Formula & Symmetry & Case & Theory & Remark & Result & observed \\
\hline
ZrV5Au2 & P-4m2 & - & r2SCAN+D3(BJ) & - & V/N 15.1 Å^3/atom & - \\
Ba2GaVO6 & Fm-3m & - & r2SCAN0+SOC & - & calculated minimum direct band gap 3.875 eV & - \\
NaYSeTe & R3m & - & r2SCAN & - & density ρ 4.641 g cm⁻³; nearest-neighbor distance averaged over all atoms 2.985 Å; lattice constant a 4.267 Å; c lattice constant 21.68 Å; mean distance between the yttrium site and the 6 closest atoms 2.984 Å & - \\
BSeF & Amm2 & - & rVV10 & - & V/N 19.4 Å^3/atom & - \\
YNiBi & P63/mmc & - & LDA & without LO-TO splitting & top zone-centre optical mode 224 cm-1 & - \\
ordered Si0.3Ge0.7 & R3m & - & MS-PBEl & - & harmonic mean of the directional hole effective masses 0.112 mₑ & - \\
PbSTe & P6_3mc & - & rVV10 & - & V/N 29.1 Å^3/atom & - \\
chalcopyrite copper gallium diselenide & - & - & r2SCAN & - & V/N 21.8 Å^3/atom & volume = 21.76 Å³/atom (293 K, diffraction) \\
Sc3IrGaAl2Ge2 & Amm2 & - & r2SCAN & - & intrinsic resistivity at 300 K 42.3 μΩ cm & - \\
Ba4SnP & P4/mmm & - & PBEsol & without LO-TO splitting & top zone-centre optical mode 181 cm-1 & - \\
Al2PAsO8 & Cmmm & under +3.6% shear between [001] and [100] & HSE06 & - & calculated E_g 4.12 eV & - \\
ScZr2N3 & P-3m1 & - & SOGGA & - & calculated E_g 0.00 eV & - \\
Cs2RbCdF6 & C2/m & - & r2SCAN & - & formation enthalpy -2.53 eV atom⁻¹ & - \\
Y2BiO2 & I4/mmm & (100) plane strained biaxially by -2.4% & PBEsol & - & lowest optical phonon frequency at Γ (imaginary shown as negative) 68.88 cm-1 & - \\
ordered Mg0.25Zn0.75S & Pmm2 & - & PBEsol & without LO-TO splitting & top zone-centre optical mode 372 cm-1 & - \\
Mg2V3O8 & P6_3mc & at the lattice parameters of Mg2Mo3O8 & HSE06 & - & total magnetic moment per atom 0.23 μB/atom & - \\